DFT results

Sn2Bi2Te4S in Cm | LDA | E_form: -0.18 eV per atom
stannite Cu2HgSnSe4 in I-42m | r²SCAN | a-axis lattice constant: 5.864 Å | lattice constant c: 11.48 Å | mass density: 6.410 g/cm3 | average distance from each atom to its closest neighbor: 2.473 Å | average distance from Cu to its 4 nearest neighbors: 2.418 Å; vs expt.: a = 5.829 Å (powder X-ray diffraction), density = 6.47 g/cm³ (tetragonal)
LaAgZn2 in F-43m | PBEsol | mean atomic volume: 20.3 A^3/atom
InAl2NAs2 in Cm, at p = 4 GPa | PBEsol (remark: without LO-TO splitting) | maximum zone-center phonon frequency (no LO-TO splitting): 656 cm-1
Cu2ZnZrSe4 in I-42m, [001]–[100] shear strain: +1.5% | PBEsol | strain energy: 0.160 meV atom⁻¹ | shearing stress (τ): 0.153 GPa
Nb4Rh in I4/m | vdW-DF-cx | electronic DOS in a window of about ±0.2 eV centered on the Fermi energy: 0.732 states/eV per atom
Zn2CdHgS3Se in Amm2, +1.5% biaxial strain parallel to (100) | r²SCAN (remark: without LO-TO splitting) | maximum zone-center phonon frequency (no LO-TO splitting): 292 cm-1
TeO3 in P6322 | r²SCAN | mean atomic volume: 10.9 A^3/atom; vs expt.: TeO3 (R-3c): volume = 11.35 Å³/atom (diffraction)
Sc2AlN3 in I4/mmm, +1.5% strain applied along the [001] axis | r²SCAN | calculated minimum vertical band gap: 0.821 eV
ordered Mo0.5W0.5O2 in P4/mmm | LDA (remark: doubtful: a missing or small moment may come from starting with too little spin, or none) | total magnetic moment per atom: 0.28 μB/atom
ordered Si0.5Ge0.5 in Iba2 | HSE06 | electronic DOS in a window of about ±0.4 eV centered on the Fermi energy: 0.062 states/eV per atom | mixing enthalpy (reference states: Si and Ge, both in space group Ia-3): 18.73 meV atom⁻¹
ordered RbCl0.25Br0.75 in Pm-3m, -1.2% strain applied along the [110] axis | HSE06 | mean atomic volume: 41.0 A^3/atom
Ti2CSb in R-3m | r²SCAN | mean atomic volume: 15.2 A^3/atom
Cs2HgSiSe4 in I-4 | HSE06 | mass density: 4.907 g/cm3 | average distance from each atom to its closest neighbor: 2.680 Å | a-axis lattice constant: 7.825 Å | lattice constant c: 8.957 Å | mean Si-site bond distance (CN = 4): 2.288 Å
Pt5Pd in Cmmm, +3% shear strain between [001] and [100] | PBEsol (remark: without LO-TO splitting) | maximum zone-center phonon frequency (no LO-TO splitting): 210 cm-1
AsNS2F6 in C2/m, at p = 1.5 GPa | PET-OMat-S+D3(BJ) (machine-learned potential) | lowest q = 0 optical phonon frequency ν_opt (minus sign if imaginary): 63.87 cm-1